{"formula": "Al3PAs2", "sg": "#156", "case": "3 GPa", "xc": "DFT-PBEsol", "volume [Å³ per atom]": 21}
{"formula": "Ga2AlAs2Sb", "sg": "#44", "case": "uniaxial strain ∥ [100]: -2.25%", "xc": "DFT (LDA)", "volume [Å³ per atom]": 24}
{"formula": "cadmium sulphide", "sg": "#156", "case": "+3% isotropic strain within the (0001) plane", "xc": "DFT-r2SCAN", "volume [Å³ per atom]": 26, "expt.": "unstrained CdS (F-43m): volume 24.81 Å³/atom (diffraction)"}
{"formula": "wurtzite indium(III) nitride", "case": "-2.25% (0001) biaxial strain, out-of-plane dimension fixed", "xc": "PBE0", "calculated smallest direct gap [eV]": 1.542, "expt.": "unstrained InN (P63mc): band gap 0.7 eV (photoluminescence)"}
{"formula": "cesium magnesium iodide", "sg": "#194", "case": "at the lattice parameters of CsMnI3", "xc": "r2SCANh", "calculated band gap [eV]": 4.3, "expt.": "unstrained CsMgI3 (CsNiCl3 type, P63/mmc): band gap 4.8 eV (approximate value)"}
{"formula": "B3Al3N5P", "sg": "#156", "xc": "DFT-PBEsol", "density of states within about 0.4 eV of the Fermi level [states/eV per atom]": 0.065}
{"formula": "gamma-silicon nitride", "sg": "#227", "xc": "MS2", "calculated band gap [eV]": 3.7, "expt.": "band gap 4.8 eV (cubic spinel, powder, soft X-ray absorption and emission spectroscopy)"}
{"formula": "WRuIrCo", "sg": "Pmmm", "case": "-0.75% uniaxial strain along [100]", "xc": "DFT-PBE", "calculated band gap [eV]": 0.0}
{"formula": "GeSi3O8", "sg": "Cmmm", "case": "+1.6% biaxial strain in the (001) plane", "xc": "DFT-HSE06", "calculated smallest direct gap [eV]": 5.790}
{"formula": "Ba2TiRuO6", "sg": "#38", "case": "+1.5% isotropic strain within the (001) plane", "xc": "DFT-PBE", "lattice constant a [Å]": 8.228, "lattice constant b [Å]": 5.770, "lattice constant c [Å]": 5.645, "density [g/cm³]": 6.439, "mean distance to the nearest neighbour [Å]": 2.136, "shortest distance from Ba to its first shell of neighbours [Å]": 2.794}
{"formula": "PTO", "sg": "#38", "xc": "GW (G₀W₀@PBE)", "calculated smallest direct gap [eV]": 4.173}
{"formula": "SiGe", "sg": "Cm", "xc": "DFT (LDA)", "energy relative to the Pmma order [meV/atom]": 0.396}
{"formula": "Bi2Te2Se", "case": "nanosheet, biaxial in-plane strain ε = -1%", "xc": "PET-OMat-S+D3(BJ) (machine-learned potential)", "lowest optical phonon at the zone centre (negative if imaginary) [cm⁻¹]": 38.00}
{"formula": "Cu2ZnZrSe4", "sg": "I-42m", "xc": "PET-MAD-S 1.6 (machine-learned potential)", "shear modulus (Hill average) [GPa]": 12.93, "Young's modulus (Hill average) [GPa]": 36.41, "elastic constant C11 [GPa]": 75.72, "elastic constant C12 [GPa]": 67.53, "elastic constant C13 [GPa]": 57.06, "elastic constant C33 [GPa]": 76.32}
{"formula": "ZrSnS2Se2", "case": "nanosheet", "xc": "DFT-r2SCAN", "lattice constant a [Å]": 3.743, "lattice constant b [Å]": 6.571, "mean distance to the nearest neighbour [Å]": 2.602, "height between the outermost atoms [Å]": 3.197}
{"formula": "PdPtCo2O4", "sg": "#12", "case": "-1.5% isotropic strain within the (100) plane", "xc": "DFT-PBEsol", "longest distance from Co to its first shell of neighbours [Å]": 1.879, "strain normal to the (100) plane [%]": 0.839}
{"formula": "B1 aluminum nitride", "xc": "DFT-PBE", "bulk modulus [GPa]": 252, "expt.": "bulk modulus 221 GPa (rocksalt)"}
{"formula": "calcium fluoride", "sg": "#136", "case": "2.5 GPa", "xc": "HSE06@PBE", "calculated band gap [eV]": 9.3, "expt.": "CaF2 (Fm-3m) at ambient pressure: band gap 12.0 eV"}
{"formula": "ordered Zr0.5Ti0.5N", "sg": "#166", "case": "+1% isotropic strain within the (0001) plane", "xc": "LAK", "density of states within about 0.2 eV of the Fermi level [states/eV per atom]": 0.373}
{"formula": "farringtonite Mg3P2O8", "xc": "PBE+D3(BJ)", "volume [Å³ per atom]": 12, "expt.": "volume 10.99 Å³/atom (diffraction)"}
{"formula": "Sn", "sg": "P63/mmc", "xc": "DFT-PBE", "volume [Å³ per atom]": 37, "expt.": "Sn (I41/amd): volume 27.06 Å³/atom (298 K, diffraction)"}
{"formula": "Ge2N2O", "sg": "#36", "xc": "DFT-PBEsol", "lattice constant a [Å]": 9.375, "lattice constant b [Å]": 5.795, "lattice constant c [Å]": 5.143, "density [g/cm³]": 4.500, "shortest distance from N to its first shell of neighbours [Å]": 1.838, "longest distance from N to its first shell of neighbours [Å]": 1.848, "expt.": "a = 9.312, b = 5.755, c = 5.105 Å (time-of-flight neutron diffraction, on the paper's own axes)"}
{"formula": "ordered Ga0.2Al0.8P", "sg": "#44", "xc": "DFT-PBEsol", "remark": "without LO-TO splitting", "top optical phonon [cm⁻¹]": 447}
{"formula": "dibarium silicide", "sg": "#225", "xc": "BLYP+D3(BJ)", "lowest optical phonon at the zone centre (negative if imaginary) [cm⁻¹]": 83.62}
{"formula": "Mn3NiSi2O8", "sg": "#74", "xc": "PBE+U", "volume [Å³ per atom]": 11}
{"formula": "KMnZn3F9", "sg": "P-6c2", "xc": "PBE+U", "volume [Å³ per atom]": 19}
{"formula": "Co2NiPt2CuAl6", "sg": "#25", "case": "+2.4% strain along [001], no Poisson relaxation", "xc": "DFT-PBEsol", "density of states within about 0.4 eV of the Fermi level [states/eV per atom]": 0.401, "energy relative to the unstrained cell [meV/atom]": 6.391, "uniaxial stress, positive in tension [GPa]": 6.703}
{"formula": "Sc4InAl3N8", "sg": "C2/m", "case": "+0.5% uniaxial strain along [100]", "xc": "PET-OMat-S (machine-learned potential)", "volume [Å³ per atom]": 11}
{"formula": "cerium orthovanadate", "sg": "#141", "xc": "DFT-r2SCAN", "largest spin moment on one atom [μB]": 0.799}
{"formula": "CaPd2As2", "sg": "#139", "case": "at the lattice parameters of BaPd2As2", "xc": "DFT-PBE", "density of states within about 0.2 eV of the Fermi level [states/eV per atom]": 0.445}
{"formula": "hexagonal germania", "xc": "PBE+D3", "calculated band gap [eV]": 3.2, "expt.": "band gap 6.6 eV (hexagonal, quartz type)"}
{"formula": "BeZnSeTe", "sg": "Pmm2", "case": "+3.6% biaxial strain in the (100) plane, other dimensions held", "xc": "HSE06@PBE", "calculated band gap [eV]": 1.9}